Calculated properties

When the (11-20) facet of trigonal InGaAsP in P3m1 (6.2 Å thick film) is calculated with DFT (PBEsol), the ionization potential is 5.37 eV.
We ran HSE06@PBE on a (100)-cut slab of MgF2 (magnesium fluoride) (thickness ≈ 9 Å, Cl substituted for the outermost F) and found that its ionization potential is 8.22 eV.
In the lab, CuInSe2 (I-42d) shows an ionisation energy of 5.65 eV (single crystal, (011) face, photoelectron spectroscopy). We ran DFT-LDA on the (110) facet of chalcopyrite copper indium diselenide in I-42d (6.1 Å thick film) and found that its ionization potential is 5.30 eV.
When a sheet of WMoS4 in Pmmn (1 layer) is calculated with DFT (PBE), the ionization potential is 5.72 eV.
Measurements on the (111) surface of Cu2O (Pn-3m) find an ionisation energy of 5.54 eV (cuprite, simple cubic, (111) face, 300 K, photoemission with 6 eV laser light). When the (111) surface of Cu2O in Pn-3m (4.9 Å film) is calculated with HSEsol, the ionization potential is 6.15 eV.
We ran DFT (PBEsol) on the (110) surface of Pb2SSe in P2/m (11.0 Å film) and found that its ionization potential is 4.80 eV.
When the (11-20) surface of Zn2SeTe in P3m1 (10.3 Å film) is calculated with DFT (PBE), the ionization potential is 5.33 eV.
In the lab, SrSnO3 (Pnma) shows an ionisation energy of 7.923 eV (film, 11 nm, in situ UPS). When the (001) surface of orthorhombic SrSnO3 in Pnma (8.7 Å film) is calculated with HSE06@PBE, the ionization potential is 7.18 eV.
When the (11-20) surface of AuYS2 in P3m1 (8.8 Å film) is calculated with r2SCAN meta-GGA, the ionization potential is 4.31 eV.
We ran PBE0@PBE on the (110) surface of chalcopyrite AgGaS2 in I-42d (6.0 Å film) and found that its ionization potential is 7.16 eV.
We ran DFT (PBEsol) on the (11-20) facet of CuPt-ordered InGaP2 (4.0 Å thick film) and found that its ionization potential is 4.92 eV.
When the (010) facet of monoclinic GeSi2N4 in P2_1/m (4.5 Å thick film) is calculated with DFT (PBE), the ionization potential is 5.92 eV.